First-principles data

We ran r²SCAN on La4LuBiV6O24 in C2 and found that its compression modulus is 135 GPa.
When ordered CdSe0.25S0.75 in I-42m is calculated with r²SCAN+rVV10, the compression modulus is 61 GPa.
We ran r²SCAN+rVV10 on ruthenium arsenide (RuAs4) in C2/c and found that its compression modulus is 120 GPa.
We ran r²SCAN on In3Ir4Sb3Te6 in R3 and found that its compression modulus is 90 GPa.
We ran r²SCAN on intermetallic Ni3Cu in Pm-3m and found that its compression modulus is 206 GPa.
We ran r²SCAN on ordered W0.5Mo0.5AlB in Amm2 and found that its compression modulus is 235 GPa.
We ran r²SCAN on dysprosium nickel silicide (DyNiSi) in Pnma and found that its compression modulus is 118 GPa.
When ordered Cd0.25Zn0.75Se in P2_1 is calculated with r²SCAN+rVV10, the compression modulus is 64 GPa.
When rubidium thallium manganese telluride (RbTlMn3Te4) in Pbam is calculated with r²SCAN+rVV10, the compression modulus is 24 GPa.
We ran r²SCAN on Zn4Si8O17(BO3)2 in P1 and found that its compression modulus is 30 GPa.
We ran r²SCAN on calcium zinc arsenide (CaZn2As2) in P-3m1 and found that its compression modulus is 65 GPa.
We ran r²SCAN on Fe3Ni3B2 in P21 and found that its compression modulus is 210 GPa.
We ran r²SCAN+U on potassium nickel fluoride (K2NiF5) in Pnma and found that its compression modulus is 46 GPa.
When V2SiTe4 in P-1 is calculated with r²SCAN+rVV10, the compression modulus is 36 GPa.
We ran r²SCAN on NaSrI2Br in Pnma and found that its compression modulus is 21 GPa.
When nickel chromium titanium oxide (Ni2Cr2Ti2O9) in P-3c1 is calculated with r²SCAN+U, the compression modulus is 224 GPa.
We ran r²SCAN on intermetallic Sc3Hf2WOs6 in P-3m1 and found that its compression modulus is 228 GPa.
We ran r²SCAN+rVV10 on bismuth disulfide in C2/m and found that its compression modulus is 38 GPa. In experiments on BiS2 (C2/m), the bulk modulus is 35.5 GPa (monoclinic high-pressure phase, powder XRD in diamond anvil cell).
We ran r²SCAN on Ag6Mg3Ge4O12 in C2/m and found that its compression modulus is 128 GPa.
We ran r²SCAN+rVV10 on Cs4TlInSb4 in Pnma and found that its compression modulus is 15 GPa.
We ran r²SCAN+rVV10 on ScAsSe3 in Pnma and found that its compression modulus is 25 GPa.
When scandium hafnium zirconium nitride (ScHfZrN3) in I4mm is calculated with r²SCAN, the compression modulus is 254 GPa.
When Ba2SrAu2Al2O5 in I212121 is calculated with r²SCAN, the compression modulus is 79 GPa.
We ran r²SCAN on Li3MgGeP3 in Cm and found that its compression modulus is 49 GPa.